Calculated properties

Task: estimate the r2SCAN+D3(BJ) result for GeAlSbSe (space group P3m1, trigonal).
Answer: V/N 28 Å3/atom

Q: What does Stillinger-Weber (force field) give for Cd2HgS3 (space group P3m1, trigonal)?
A: The V/N is 25 Å3/atom.

Q: What does PET-OMat-S (machine-learned potential) give for Hg4Cd3Se2Te5 (space group R3m, rhombohedral)?
A: The V/N is 35 Å3/atom.

Task: estimate the r2SCAN+rVV10 result for C5H3ClN2O2 (space group P1, triclinic) (at 2 GPa).
Answer: V/N 10 Å3/atom
In the lab, C5H3ClN2O2 (P1) at ambient pressure shows a volume of 11.50 Å³/atom (100 K, diffraction).